Simulation summary

calcium dicarbide-II(010) surface (space group C2/c, no. 15), 4.1-Å-thick slab / DFT (PBEsol) / surface energy 0.84 J/m2
CrP$_2$Se$_8$V (space group C2, no. 5) / hybrid DFT (HSE06) / net magnetic moment 0.42 μB/atom
Ni$_3$Pt(001) surface (space group C2/c, no. 15), 5.5-Å-thick slab / DFT (LDA) / density of states within about 0.2 eV of the Fermi level 1.742 states/eV per atom / spin polarisation near the Fermi level -71.58 % / largest spin moment on one atom 0.779 μB
rhombohedral AlGaIn₂Sb₄ (space group R3m) / DFT (PBEsol) / calculated gap between filled and empty levels 0.000 eV
CdHgTe2 (space group P-4m2) / PET-MAD-S 1.6 (machine-learned potential) / elastic Debye temperature 120.6 K
B1 magnesium monosulfide(001) surface, 7.8-Å-thick slab / MS2 (remark: doubtful: it includes the strain energy of another functional's geometry) / surface energy 0.49 J/m2
O$_4$SnTi (space group P312, no. 149) / SevenNet-0 (machine-learned potential) / formation energy -2.20 eV/atom
MoO$_{12}$W$_3$ (space group P4, no. 75), $\mathrm{Ta_{W}}$ center (site 3 of 3), 1 out of 6 / MS2 (remark: doubtful: it includes the strain energy of another functional's geometry) / substitution energy -0.63 eV
Al$_2$As$_2$GaInSb$_2$ (space group Fmm2, no. 42) / DFT (PBEsol) / calculated band gap 0.24 eV
1T-TiTe2 (space group P-3m1), neutral Ti vacancy, 27-atom cell, Te-rich / rev-vdW-DF2 / formation energy 1.22 eV
HgO$_6$TeW (space group P-42$_1$m, no. 113) / PET-OMAD-S (machine-learned potential) (remark: without LO-TO splitting) / highest zone-center phonon frequency 938 cm-1
LiAl3, (111) film, about 12 Å thick, with In for the outermost Al / PBE+D3 / density of states within about 0.2 eV of the Fermi level 0.384 states/eV per atom
α-BaO$_8$P$_2$Sn, neutral $\mathrm{V_{O}}$ center (site 2 of 3), relative to the pure elements, supercell of 36 atoms / DFT (r2SCAN) / formation energy 4.23 eV
YThN2 (space group P4/mmm) / PET-MAD-S 1.6 (machine-learned potential) / highest zone-centre vibration of the computed cell 318.9 cm⁻¹ / energy of mixing from ThN and YN in the Fm-3m structure 50.35 meV/atom
Mo$_3$Nb$_2$, (100)-oriented film, ~13 Å slab cut parallel to {211} of the cubic parent structure, with Re occupying the outermost Mo sites / DFT (PBE) / mean distance to the nearest neighbour 2.629 Å / height between the outermost atoms 11.30 Å / distance from a replaced site to the nearest atom of the rest of the film 2.498 Å
TiSiC2 (space group P3m1) / DFT (PBEsol) / elastic constant C13 136.7 GPa / elastic constant C33 187.7 GPa / elastic constant C44 71.87 GPa / Poisson's ratio (Hill average) 0.311 / longitudinal speed of sound in a polycrystal 8.852 km/s / transverse speed of sound in a polycrystal 4.638 km/s
SSeZn$_2$ (space group P3m1, no. 156) / DFT (r2SCAN) / lattice constant a 3.903 Å / lattice constant c 12.82 Å / density 4.747 g/cm³ / mean distance to the nearest neighbour 2.373 Å / shortest distance between two atoms 2.334 Å
beta-gallium monosulfide, nanosheet, 2 layers thick / HSE06@PBE / ionization energy 6.47 eV; vs measured: GaS (P63/mmc): ionisation energy = 6.5 eV (ultraviolet photoemission in ultrahigh vacuum)
Cd$_3$Nb$_2$P$_3$Sb (space group R3m, no. 160) / DFT (r2SCAN) / density 5.785 g/cm³ / mean distance to the nearest neighbour 2.514 Å / lattice constant a 8.254 Å / lattice constant c 10.77 Å / mean distance from P to its 5 nearest neighbours 2.533 Å / mean distance from Sb to its 5 nearest neighbours 2.819 Å
Al$_3$As$_2$P (space group Imm2, no. 44), neutral $\mathrm{V_{Al}}$ center (next to 3 As and 1 P), relative to the pure elements, supercell of 30 atoms / DFT (PBE) / formation energy 4.19 eV
Al$_2$Ga$_2$InN$_6$Y (space group Cm, no. 8) / HSE06@PBE / calculated band gap 2.73 eV
Al$_5$W(10-10) surface (space group P6$_3$22, no. 182), 4.2-Å-thick slab / DFT (PBE) (remark: doubtful: it includes the strain energy of another functional's geometry) / surface energy 1.94 J/m2
LaNb$_2$O$_8$Y (space group C2, no. 5), neutral $\mathrm{V_{Nb}}$ center (site 2 of 2), 24-atom host supercell / r2SCANh / calculated widest gap near the Fermi level 2.623 eV / calculated gap between filled and empty levels 1.909 eV / net spin moment of the cell 1 μB / largest spin moment on one atom 0.324 μB
C$_5$Si$_4$Sn (space group R3m, no. 160), neutral $\mathrm{V_{C}}$ center (site 4 of 5), relative to the pure elements, supercell of 40 atoms / DFT (r2SCAN) (remark: doubtful: it includes the strain energy of another functional's geometry) / formation energy 0.19 eV
MoReS2Te2 (space group Imm2), neutral S vacancy (next to 2 Mo and 1 Re), 24-atom cell, from the pure elements / PET-OMat-S (machine-learned potential) / formation energy 3.81 eV
D019 yttrium trialuminide / LAK / density of states within about 0.4 eV of the Fermi level 0.292 states/eV per atom
WC-type niobium(III) nitride, neutral $\mathrm{N_{i}}$ center, biaxially strained by -0.5% in the (0001) plane, cell of 36 atoms / DFT (PBE) / largest shift of a host atom 0.626 Å
Cu3Al (space group Pmmn), neutral Cu-on-Al antisite, 32-atom cell, Al-rich / SevenNet-0 (machine-learned potential) / formation energy 1.23 eV
calcium difluoride(110) surface (space group Fm-3m, no. 225), 9.4-Å-thick slab / DFT (LDA) / mean distance to the nearest neighbour 2.256 Å / distance between the film's outermost nuclei 7.539 Å / shortest distance between two atoms 2.205 Å
HfPbS$_3$ (space group Pnma, no. 62) / SevenNet-0 (machine-learned potential) / volume 25.0 Å³/atom; vs measured: volume = 23.40 Å³/atom (diffraction)
beta-GaSe (space group P63/mmc), sheet, 2 layers / PBE+D3(BJ) / mean distance to the nearest neighbour 2.461 Å / height between the outermost atoms 12.79 Å / mean spacing of the layers 7.978 Å
AsIn$_3$NSb (space group P3m1, no. 156), neutral $\mathrm{N_{i}}$ center, relative to the pure elements, supercell of 24 atoms / MACE-MPA-0 (machine-learned potential) / formation energy 0.00 eV